AlSeAt (C2/m, monoclinic), neutral missing At atom (v(At)), cell size N_atoms = 36 by r2SCAN+D3(BJ) -> net μ_spin per cell 1 μ_B, largest atomic spin magnetic moment 0.212 μ_B
Ti3Fe2Pd (110) surface (P4/mmm, tetragonal), film thickness 6.1 Å by GGA-PBEsol -> surface energy σ 2.37 J/m²
Ti4FeNi (P4/mmm, tetragonal) by HSE (remark: doubtful: it includes the strain energy of another functional's geometry) -> enthalpy of formation -0.09 eV/atom
monoclinic wolframite scandium niobate by HSE12s -> computed E_g^dir 5.546 eV; vs expt.: band gap 4.8 eV (monoclinic wolframite-type, powder, UV-vis diffuse reflectance)